Computed values

crystal & symmetry & functional & r2SCAN electronic dielectric constant & measured \\
\hline
SnGe$_{4}$O$_{9}$ & C2, No. 5 & r2SCAN & 3.73 & - \\
Ca2ZnSi2O7 & P-421m & r2SCAN & 2.88 & - \\
ytterbium(II) bromide & Pbca, No. 61 & r2SCAN & 4.05 & - \\
BaSrHfSnO$_{6}$ & F-43m, No. 216 & r2SCAN & 4.05 & - \\
Ge$_{2}$N$_{3}$H & Cmc2$_{1}$, No. 36 & r2SCAN & 4.29 & - \\
Mg$_{3}$CdSe$_{4}$ & P-43m, No. 215 & r2SCAN & 4.69 & - \\
Cu2GaBSe4 & I-4 & r2SCAN & 9.01 & - \\
CaZnSi$_{2}$As$_{4}$ & I-4, No. 82 & r2SCAN & 10.62 & - \\
Mg3TeO6 & R3 & r2SCAN & 3.23 & - \\
Ag2HgSnTe3S & Cm & r2SCAN & 12.56 & - \\
GaAlN$_{2}$ & Pna2$_{1}$, No. 33 & r2SCAN & 4.75 & Al0.5Ga0.5N (alloy, P63mc): electronic permittivity = 4.4 (film, in the basal plane, infrared ellipsometry) \\
Mg$_{2}$HgSe$_{3}$ & Cmc2$_{1}$, No. 36 & r2SCAN & 5.52 & - \\
N$_{2}$SeS$_{2}$O$_{2}$ & C2/c, No. 15 & r2SCAN & 3.88 & - \\
Na$_{5}$Ag$_{3}$S$_{4}$ & Pccm, No. 49 & r2SCAN & 4.28 & - \\
TiSn$_{5}$O$_{12}$ & Cmmm, No. 65 & r2SCAN & 4.46 & - \\
RbYO$_{2}$ & R-3m, No. 166 & r2SCAN & 3.44 & - \\